formula, space group, system, method, remark, result, observed
BN₂Zr₄, No. 11, -, MGGAC, -, density of states within about 0.4 eV of the Fermi level 0.379 states/eV per atom, -
TiRuP, P-62m, "(10-10) surface, 5.4 Å film", HSE06, -, computed band gap 0.00 eV, "bulk TiRuP (C22 (Fe2P type), P-62m): band gap 0 eV (a metal, no gap)"
Ge₄Ni₄Sr₃, No. 217, "neutral V_Sr center, supercell size: 33 atoms, reference: pure elements", BEEF-vdW, doubtful: it includes the strain energy of another functional's geometry, defect formation energy 1.65 eV, -
Ba₂LaSe₄Y, No. 10, "neutral V_Ba center (site 2 of 2), 32-site supercell", N12, -, density of states within about 0.4 eV of the Fermi level 0.625 states/eV per atom, -
Ca2Pd6Ga, C2/m, "(001) surface, 11.7 Å film", HSE06, -, computed band gap 0.00 eV, -
Al₁₁Sr₃, No. 12, "Ga_Al center (12-fold site), 1/22 substitution", r2SCAN, -, lattice constant a 13.90 Å; lattice constant b 10.38 Å; lattice constant c 4.470 Å; mean distance from the doped site to its 12 nearest neighbours 3.157 Å; change in volume per atom 0.174 %, -
fluorite-type PtSn2, Fm-3m, "Pb substituting for Pt, 1 in 8", r2SCAN, -, lattice constant a 6.596 Å; mean distance from the doped site to its 8 nearest neighbours 3.058 Å; change in volume per atom 5.433 %, -
Ruddlesden-Popper O₄Sr₂Ti, -, "Lu_Sr center, 1/10 substitution", r2SCAN, -, computed widest gap near the Fermi level 2.769 eV; computed gap between filled and empty levels 0.000 eV, "undoped O4Sr2Ti (I4/mmm): band gap 3.52 eV (powder, 295 K, diffuse reflectance)"
AgLaMg₂, No. 216, "Au_Mg center (next to 4 Ag and 4 Mg), 1/16 substitution", PBEsol, -, substitution energy -0.31 eV, -
AgInSnTe₄, No. 82, "Nb_Sn center, 1/5 substitution", r2SCAN, -, net spin moment of the cell 1 μB; largest spin moment on one atom 0.746 μB, -
Ga₂InSe₃, No. 12, -, PBEsol0, -, computed band gap 2.41 eV, -
Pt₂Sc₃Sn₃ (10-10), No. 189, d_slab = 12.8 Å, r2SCAN+SOC, -, density of states within about 0.2 eV of the Fermi level 0.484 states/eV per atom, -
Ta2W2MoSi10, Fmm2, "neutral Mo-on-Ta antisite (site 1 of 2), 45-atom cell", r2SCAN, -, mean outward shift of the defect site's first shell of neighbours -0.020 Å; largest shift of a host atom 0.031 Å, -
Ag₂Ba₃, No. 148, -, HISS, -, density of states within about 0.4 eV of the Fermi level 0.849 states/eV per atom, -
Ti2RhC, R-3m, -, PBEsol, -, elastic Debye temperature 531.9 K, -
In₅P₃Sb₂ (100), No. 5, d_slab = 9.7 Å, HISS+SOC, doubtful: it includes the strain energy of another functional's geometry, surface energy 0.85 J/m², -